{"compound": "CsScS2 (11-20)", "space_group": "R3m", "system": "t_film = 17.2 Å", "method": "DFT-PBEsol", "calculated E_gap [eV]": 1.68}
{"compound": "Pb3Sn2S3Se2 (100)", "space_group": "I4mm", "system": "t_film = 8.4 Å", "method": "DFT (LDA)", "calculated E_gap [eV]": 0.85}
{"compound": "Au4Ag3Sn2 (110)", "space_group": "C2/m", "system": "t_film = 7.7 Å", "method": "DFT (LDA)", "calculated E_gap [eV]": 0.00}
{"compound": "Cu2InSeS2 (010)", "space_group": "Cc", "system": "t_film = 11.6 Å", "method": "DFT-r2SCAN", "calculated E_gap [eV]": 0.00}
{"compound": "Zn2HgBiI3", "space_group": "Pm", "method": "DFT-HSE06", "calculated E_gap [eV]": 1.10}
{"compound": "CaYPt4Sn2", "space_group": "P-6m2", "method": "DFT-r2SCAN", "calculated E_gap [eV]": 0.00}
{"compound": "Zn3Al", "space_group": "R-3m", "method": "TM", "calculated E_gap [eV]": 0.00}
{"compound": "SrPt3Si2 (10-10)", "space_group": "P63/mmc", "system": "t_film = 7.2 Å", "method": "SCAN+rVV10", "calculated E_gap [eV]": 0.00}
{"compound": "YRu2GeSi", "system": "film, in (100) orientation,, approximately 8 Å thick", "method": "DFT-HSE06", "calculated E_gap [eV]": 0.00}
{"compound": "ordered Mg0.25Cd0.5Hg0.25Te (11-20)", "space_group": "R3m", "system": "t_film = 4.6 Å", "method": "DFT-HSE06", "calculated E_gap [eV]": 2.67}
{"compound": "Hf2GeN (11-20)", "space_group": "P63/mmc", "system": "t_film = 4.8 Å", "method": "DFT-HSE06", "calculated E_gap [eV]": 0.00}
{"compound": "BaScCuTe3 (010)", "space_group": "P21/m", "system": "t_film = 8.5 Å", "method": "DFT-HSE06", "calculated E_gap [eV]": 2.07}
{"compound": "Bi2STeCl2", "space_group": "Cm", "method": "DFT-r2SCAN", "calculated E_gap [eV]": 1.28}
{"compound": "rutile-type RuO2 (110)", "system": "t_film = 12.6 Å", "method": "HSEsol", "calculated E_gap [eV]": 0.00, "experimental value": "bulk RuO2 (P42/mnm): band gap 0 eV (a metal, no gap)"}
{"compound": "Pd4Ni2Ge2Si", "space_group": "Amm2", "method": "HISS", "calculated E_gap [eV]": 0.00}
{"compound": "YScCS (11-20)", "space_group": "P63mc", "system": "t_film = 7.1 Å", "method": "DFT-HSE06", "calculated E_gap [eV]": 1.66}
{"compound": "CaCO3 (001)", "space_group": "P-1", "system": "t_film = 6.2 Å", "method": "mBEEF", "calculated E_gap [eV]": 5.09}
{"compound": "V3Mo2Cr4 (10-10)", "space_group": "P-3m1", "system": "t_film = 3.6 Å", "method": "DFT-HSE06", "calculated E_gap [eV]": 0.00}
{"compound": "Ti3VCN3", "space_group": "R3m", "method": "DFT-HSE06", "calculated E_gap [eV]": 0.00}
{"compound": "ordered Ir2Te2.25S0.75", "space_group": "P1", "method": "TPSSh", "calculated E_gap [eV]": 0.36}
{"compound": "PtPd4Cu4", "space_group": "I4/mmm", "system": "(001) surface, 7.4 Å film", "method": "DFT-HSE06", "calculated E_gap [eV]": 0.00}
{"compound": "Hf3Ru2Pd", "system": "film, in (101) orientation,, thickness ≈ 12 Å, indexed as {310} in the underlying cubic cell, Os substituted for the outermost Ru", "method": "HSE12s", "calculated E_gap [eV]": 0.00}
{"compound": "Mg7In2Ga2", "space_group": "C2/m", "method": "DFT-HSE06", "calculated E_gap [eV]": 0.00}
{"compound": "W4Mn (100)", "space_group": "I4/m", "system": "t_film = 10.3 Å", "method": "HISS", "calculated E_gap [eV]": 0.00}